optB86b-vdW run on PbZn2 (P6_3/mmc) (remark: doubtful) finished: density of states within about 0.4 eV of the Fermi energy = 0.331 states/eV per atom
GGA-PBEsol run on TaCo3 (R-3m), at 15 GPa finished: density of states within about 0.4 eV of the Fermi energy = 0.997 states/eV per atom
GGA-PBEsol run on Ni8SiGe7 (Pm) (remark: doubtful: the average over energy may be far from the value at the Fermi level itself, and can even change the other way) finished: density of states within about 0.4 eV of the Fermi energy = 0.297 states/eV per atom
GGA-PBEsol run on Co2FeAl (Cmmm), 67% unlike-species pairs, Cmmm ordering finished: density of states within about 0.4 eV of the Fermi energy = 0.450 states/eV per atom, spin polarization near EF = -1.90 %, largest on-site spin moment = 2.764 μ_B, total energy with respect to the Cmmm configuration with 50% unlike-atom pairs = -15.74 meV per atom; vs experiment: CoFe0.5Al0.5 (Pm-3m): ordered moment = 2.68 μB (film, 10 nm, for Fe, 300 K, XMCD sum rules)
GGA-PBEsol run on Pb3SnRu2O9 (P4/mmm) (remark: doubtful: the average over energy may be far from the value at the Fermi level itself, and can even change the other way) finished: density of states within about 0.4 eV of the Fermi energy = 0.386 states/eV per atom, spin polarization near EF = -15.32 %
GGA-PBE run on W2Fe4ZnSn (R-3m), ferromagnetically ordered finished: density of states within about 0.4 eV of the Fermi energy = 0.700 states/eV per atom, spin polarization near EF = 31.47 %, largest on-site spin moment = 1.248 μ_B
SCAN run on Mg5Co9P7 (P-6), +1% uniaxial strain along [0001] finished: density of states within about 0.4 eV of the Fermi energy = 0.608 states/eV per atom
GGA-PBEsol run on NiCo2As2Cl2 (Cm), [010], [001] shear strain component = +0.75% finished: density of states within about 0.4 eV of the Fermi energy = 0.526 states/eV per atom, strain-induced change in total energy = 0.102 meV per atom, shear stress τ = 0.274 GPa
GGA-PBE run on TaNbN2 (P-6) (remark: doubtful) finished: density of states within about 0.4 eV of the Fermi energy = 0.139 states/eV per atom
GGA-PBEsol run on Ba3Au2 (R-3), at 3 GPa finished: density of states within about 0.4 eV of the Fermi energy = 0.825 states/eV per atom
GGA-PBEsol run on HfTi2TaSi8 (Pm) finished: density of states within about 0.4 eV of the Fermi energy = 0.369 states/eV per atom
GGA-PBEsol run on Ta5Ge3 (I4/mcm), +0.75% isotropic strain within the (001) plane finished: density of states within about 0.4 eV of the Fermi energy = 0.381 states/eV per atom, strain-induced change in total energy = 2.063 meV per atom, mean in-plane stress (negative in compression) = 2.795 GPa
GGA-PBE run on Ti4Nb4C5 (Cm), (001) in-plane biaxial strain of +3.6%, no out-of-plane cell relaxation finished: density of states within about 0.4 eV of the Fermi energy = 0.515 states/eV per atom, strain-induced change in total energy = 44.01 meV per atom, mean in-plane stress (negative in compression) = 13.91 GPa
GGA-PBEsol run on CuAl2O4 spinel (remark: doubtful) finished: density of states within about 0.4 eV of the Fermi energy = 0.448 states/eV per atom, spin polarization near EF = -76.07 %
GGA-PBE run on Tl-2201 (Tl2Ba2CuO6) (I4/mmm), (100) in-plane biaxial strain of +3%, no out-of-plane cell relaxation (remark: doubtful) finished: density of states within about 0.4 eV of the Fermi energy = 0.109 states/eV per atom, strain-induced change in total energy = 12.88 meV per atom
GGA-PBEsol run on CaCo2Zn9 (P6/mmm), (0001) in-plane biaxial strain of -3.6%, no out-of-plane cell relaxation (remark: doubtful: the average over energy may be far from the value at the Fermi level itself, and can even change the other way) finished: density of states within about 0.4 eV of the Fermi energy = 0.495 states/eV per atom